{"formula": "Cd1 N2 Ti2", "sg": "P4mm, #99", "xc": "LAK", "DOS within ~0.2 eV of EF [states/eV per atom]": 0.521}
{"formula": "P1 W1", "sg": "I4₁md, #109", "xc": "GGA-PBEsol", "volumetric mass density [g cm⁻³]": 12.47, "mean nearest-neighbor separation [Å]": 2.448, "lattice parameter along the a axis [Å]": 3.211, "unit-cell edge length c [Å]": 11.10, "mean W-site bond distance (CN = 6) [Å]": 2.451, "expt.": "P1 W1 (MnP-type, Pnma): density = 12.3 g/cm³"}
{"formula": "As1 Mn1", "sg": "P6₃/mmc, #194", "case": "started as P63/mmc", "xc": "optB88-vdW", "atomic volume [Å3/atom]": 15.8, "expt.": "As1 Mn1 (Pnma): volume = 16.73 Å³/atom (diffraction)"}
{"formula": "Ag3 O2 Tl1", "sg": "R3̄m, #166", "case": "at 7.5 GPa", "xc": "LDA", "DOS within ~0.2 eV of EF [states/eV per atom]": 0.054}
{"formula": "ordered GaTe₀.₅Se₀.₅", "sg": "P6̄m2, #187", "xc": "SevenNet-0+D3(BJ) (machine-learned potential)", "lowest optical phonon frequency at Γ (imaginary shown as negative) [cm-1]": 17.07}
{"formula": "Cu1 O6 Sb1 Sr2", "sg": "Fm3̄m, #225", "case": "+2% uniaxial strain along [001]", "xc": "PBE+U", "magnetization M [μB per atom]": 0.00}
{"formula": "Ag1 H2 K1 O2", "sg": "Amm2, #38", "xc": "GGA-PBE", "formation energy [eV atom⁻¹]": -0.82}
{"formula": "Al1 Ga1 N1 P1", "sg": "Pmc2₁, #26", "xc": "PET-OMat-S (machine-learned potential)", "remark": "without LO-TO splitting", "highest phonon wavenumber at q = 0 (without LO–TO splitting) [cm-1]": 543}
{"formula": "ordered Sn₀.₁Si₀.₉", "sg": "I4̄m2, #119", "xc": "GFN1-xTB (tight binding)", "hole effective mass mh* harmonically averaged over directions [m_0]": 0.250, "Hill shear modulus [GPa]": 40.18, "modulus of elasticity (Hill average) [GPa]": 103.6, "C11 [GPa]": 143.2, "C12 [GPa]": 38.93}
{"formula": "wurtzite HgTe", "xc": "GGA-PBEsol", "atomic volume [Å3/atom]": 34.8, "expt.": "HgTe (F-43m): volume = 34.01 Å³/atom (diffraction)"}
{"formula": "Co1 Fe3 Ni3", "sg": "Cm, #8", "xc": "EAM (force field)", "Hill shear modulus [GPa]": 51.93, "modulus of elasticity (Hill average) [GPa]": 139.3, "Poisson's ratio (Hill)": 0.341, "longitudinal wave speed cL in a polycrystal [km/s]": 5.036, "S-wave velocity of the polycrystalline material [km/s]": 2.471, "ΘD (elastic) [K]": 369.0}
{"formula": "ordered In₀.₅Al₀.₅N", "sg": "P3m1, #156", "case": "+1% uniaxial strain along [0001]", "xc": "PET-MAD-S 1.6 (machine-learned potential)", "atomic volume [Å3/atom]": 13.0}